Calculated properties

When romarchite (stannous oxide) (+1.6% (100) biaxial strain) is calculated with LDA (VWN) (remark: doubtful: the gap is so narrow that the bands may be crossed or inverted), the theoretical band gap is 0.09 eV. When unstrained SnO (P4/nmm) is measured, the band gap is 0.7 eV (indirect, approximate).
When cubic perovskite strontium hafnate is calculated with GW (G0W0@PBE), the theoretical band gap is 5.66 eV. In the lab, it shows a band gap of 6.1 eV (cubic perovskite).
We ran r2SCAN+rVV10 on Zr<sub>4</sub>O<sub>7</sub>Te (space group Pmm2, #25) (uniaxial strain ε = -1.2% along [010]) and found that its theoretical band gap is 0.36 eV.
We ran LDA on an atomically thin sheet of Zr<sub>2</sub>TaNbS<sub>4</sub>Se<sub>4</sub> (in-plane strain: +1.5%, biaxial) and found that its theoretical band gap is 0.00 eV.
When GeSi<sub>3</sub> (space group Fmm2, #42) (-1.5% [001] uniaxial strain, lateral dimensions fixed) is calculated with HSE06, the theoretical band gap is 0.61 eV.
When HgSiNP (space group P3m1, #156) (uniaxial strain ε = +1.5% along [11-20]) is calculated with HSE06+D3(BJ), the theoretical band gap is 0.89 eV.
We ran GGA-PBE on SrCrO<sub>2</sub> (space group P4/mmm, #123) and found that its theoretical band gap is 0.00 eV.
When CrTi<sub>3</sub>ZrN<sub>5</sub> (space group I4mm, #107) is calculated with HSE06, the theoretical band gap is 0.00 eV.
We ran PBE0@PBE on an atomically thin sheet of Ge<sub>4</sub>Te<sub>3</sub>S (in-plane strain: +1.6%, biaxial) and found that its theoretical band gap is 2.09 eV.
We ran HSE06@PBE on KMgLaMoO6 (space group F-43m) and found that its theoretical band gap is 3.81 eV.
When 3C-germanium carbide (uniaxial strain ε = +2.4% along [111]) is calculated with GW (G0W0@PBE), the theoretical band gap is 2.22 eV.
We ran HSE06@PBE on CdZnSSe (space group Pmm2, #25) (uniaxial strain ε = +3.6% along [010]) and found that its theoretical band gap is 1.84 eV. In the lab, Cd0.5Zn0.5S0.5Se0.5 (wurtzite, P63mc) shows a band gap of 2.43 eV (film, 300 K, optical transmission).
When H<sub>2</sub>CdO<sub>2</sub> (space group P-3m1, #164) (-1.5% [0001] uniaxial strain, lateral dimensions fixed) is calculated with HSE06@PBE, the theoretical band gap is 3.21 eV. Experiment gives H2CdO2 (P-3m1) a band gap of 4.45 eV (nanostructure, 40 nm, optical absorption).
We ran GGA-PBE on ZrSiC2 (space group P63mc) and found that its theoretical band gap is 0.87 eV.
When InTaN2O (space group C2/m) (at 12 GPa) is calculated with HSE06@PBE, the theoretical band gap is 1.93 eV.
When LiLaTiO<sub>4</sub> (space group P4/nmm, #129) (-2.25% (001) biaxial strain) is calculated with r2SCAN+SOC, the theoretical band gap is 2.67 eV.